Simulation summary

When hexagonal Sc2Ni2Te (P-6m2, No. 187) is calculated with DFT-PBEsol, the volume per atom is 19 A^3/atom.
We ran SOGGA on tetragonal Zr2AgCu (P4/mmm, No. 123) and found that its c13 is 105.7 GPa, its c33 is 185.2 GPa, its c44 is 70.99 GPa, its Poisson's ratio from the Hill-averaged bulk and shear moduli is 0.335, its speed of sound (longitudinal, polycrystalline) is 4.657 km s⁻¹ and its transverse wave speed cT in a polycrystalline solid is 2.321 km s⁻¹.
When monoclinic AgAl2O3I (Cm, No. 8) is calculated with DFT-r2SCAN, the density ρ is 4.993 g/cm^3, the average nearest-neighbor distance is 1.987 Å, the unit cell dimension a is 10.73 Å, the b is 3.266 Å, the c lattice constant is 6.488 Å and the angle β between the conventional lattice vectors a and c is 100.1 °.
We ran PET-OMat-S (machine-learned potential) on YNiBi (P63/mmc) and found that its K0 is 76 GPa.
When Hf2ZrCN2 (P3m1) (-1.5% uniaxial strain along [11-20]) is calculated with DFT-r2SCAN, the unit cell dimension a is 3.243 Å, the c lattice constant is 7.976 Å, the density ρ is 11.26 g/cm^3, the average nearest-neighbor distance is 2.248 Å, the minimum first-shell distance around Zr is 2.297 Å and the maximum first-shell Zr–neighbour separation r_max is 2.376 Å.
We ran DFT-HSE06 on rhombohedral Sc2ZnGeO6 (R3, No. 146) (shear strain of +3.6% between the [11-20] and [1-100] directions) and found that its computed energy band gap is 5.3 eV.
When PdSiS3 (C2/m) is calculated with DFT-HSE06, the computed Eg^dir is 2.590 eV.
When Co2MnIn (Fm-3m) is calculated with r²SCAN+rVV10, the volume per atom is 13 A^3/atom.
When RbK2LaBr6 (R3) is calculated with HSE06+BSE (remark: doubtful), the binding energy E_bind of the lowest momentum-direct exciton is 2.024 eV, the photon energy of the first optically allowed exciton resonance is 3.902 eV and the RI at 589 nm (incl. excitons) is 1.789.
When trigonal BaNiZnF6 (P312, No. 149) is calculated with DFT-HSE06, the largest atomic spin magnetic moment is 1.800 μB.
When trigonal ordered CdS0.25Se0.25Te0.5 (P3m1, No. 156) is calculated with PET-OMAD-S (machine-learned potential), the heat of formation is -0.5 eV/atom.
We ran WC on tetragonal ordered Mg0.5Hg0.5SiAs2 (I-4, No. 82) and found that its heat of formation is -0.2 eV/atom.
We ran DFT-PBEsol on RbNa2CuO2 (Pnnm) and found that its electron effective mass is 0.77 m₀.
When tetragonal ordered InAs0.25P0.25Sb0.5 (I-4, No. 82) is calculated with DFT-r2SCAN (remark: doubtful: the gap is so narrow that the bands may be inverted), the electron effective mass is 0.02 m₀.
When tetragonal CdIn2PbAs4 (I-42m, No. 121) is calculated with DFT-PBEsol, the heat of formation is -0.1 eV/atom.
We ran HSE12s on trigonal TiWVC3 (P3m1, No. 156) (+1% biaxial strain parallel to (10-10)) and found that its DOS within ~0.2 eV of EF is 0.358 states/eV per atom, its E_strain is 4.236 meV atom⁻¹ and its mean in-plane stress σ∥ (positive = tensile) is 7.061 GPa.
We ran DFT-PBEsol on AgInSe2 (R-3m) (+1.5% biaxial strain in the (11-20) plane) (remark: without LO-TO splitting) and found that its ω_max(Γ) is 161 cm^-1. In the lab, unstrained AgInSe2 (I-42d) shows a highest zone-centre phonon of 219 cm⁻¹ (single crystal, polarised far-infrared reflectivity at room temperature).
When tetragonal RbCaAs (P4/nmm, No. 129) is calculated with PBEsol+D3, the heat of formation is -1.0 eV/atom.
We ran PBEsol+DMFT on cubic TiPtSi (F-43m, No. 216) (+0.5% biaxial strain parallel to (001)) and found that its largest long-lived d-shell local moment in the paramagnetic state is 0.000 μB and its maximum short-time (τ = 0) d-shell moment is 1.573 μB.
When trigonal TiNbNi2Zn2 (P-3m1, No. 164) is calculated with DFT-HSE06, the volume per atom is 13 A^3/atom.
We ran optPBE-vdW on trigonal ordered GaTe0.75Se0.25 (P3m1, No. 156) (6 GPa) and found that its lowest zone-center optical phonon frequency (negative if imaginary) is 30.99 cm^-1.
We ran PET-OMat-S (machine-learned potential) on cubic NbOsAs (F-43m, No. 216) and found that its volume per atom is 18 A^3/atom.
When ZnHgSe2 (Cm) is calculated with mBJ, the mh* (harmonic average over directions) is 0.295 m₀.
We ran optB88-vdW on Nb7Au (P4/mmm) (at 4 GPa) and found that its volume per atom is 18 A^3/atom.